DFT results

Compound	Symmetry	Case	Theory	Remark	Average volume per atom [Å³/atom]	measured
Cs2InBiI6	Fm-3m	(111) biaxial strain, ε = -1.5%	HSE06	-	49.9	-
HfCuSi	P63/mmc	-	GGA-PBEsol	-	15.0	-
Mn3WO6	R-3	-1.5% uniaxial strain along [11-20]	GGA-PBEsol	not the ground state	11.5	unstrained Mn3WO6 (R-3): volume = 11.96 Å³/atom (diffraction)
TiSnPtS6	R3	(0001) biaxial strain, ε = +1%	LDA	doubtful: it relaxed to a cell whose proportions differ from the given one's by over 8%	19.6	-
VIr3	I4/mmm	-	r²SCAN	-	13.9	VIr3 (Pm-3m): volume = 13.85 Å³/atom (diffraction)
Al4B3P3As4	R3m	ε_[0001] = +1.5%, uniaxial	r²SCAN	-	18.1	-
In4GaN5	I4/m	+0.8% uniaxial strain along [100]	MACE-MPA-0 (machine-learned potential)	-	12.4	-
Mg4ZnSeTe4	Cm	(001) biaxial strain, ε = +0.75%	HSE06	-	31.4	-
CrFe2Pt	I-4m2	-	SevenNet-l3i5 (machine-learned potential)	-	12.7	-
AgTl5	I4/mcm	-	PET-OMat-S (machine-learned potential)	-	30.2	-
PdAgZnCd	F-43m	-	r2SCAN+SOC	-	16.3	-
NiIr5	Cmmm	(001) biaxial strain, ε = -1%	GGA-PBEsol	-	13.4	-
Sr2NiReO6	Fm-3m	-	GGA-PBEsol	-	12.0	Sr2NiReO6 (I4/m): volume = 12.17 Å³/atom (diffraction)
Cd2SnHg3Te6	Cm	6 GPa	r²SCAN	-	26.3	-
1T-NbS2	P-3m1	-	r2SCAN+D3(BJ)	-	19.3	-
Mg2CoAl	P63/mmc	-	AM05	-	16.4	-
ZrPd2In	P4/mmm	-	r2SCAN+SOC	-	18.4	-
Ir3CuAl6	P3m1	-2% biaxial strain in the (0001) plane	MACE-MPA-0 (machine-learned potential)	-	15.3	-
RbMnS2	I-4m2	-	LDA	not the ground state; doubtful	20.7	-
CdAl2O4	Imma	-	GGA-PBEsol	-	10.6	-
HfWTi3C5	R3m	-	MS0	-	10.6	-
Ag8Cu	C2/m	(100) biaxial strain, ε = +4.5%	PET-OMat-S (machine-learned potential)	-	18.0	-
TiCr4Mo2	R-3m	-	SG4	-	13.0	-
C28H20F4N6	P21/m	at 3 GPa	optPBE-vdW	doubtful: the cell isn't fully relaxed	8.9	C28H20F4N6 (P21/m) at ambient pressure: volume = 10.41 Å³/atom (300 K, diffraction)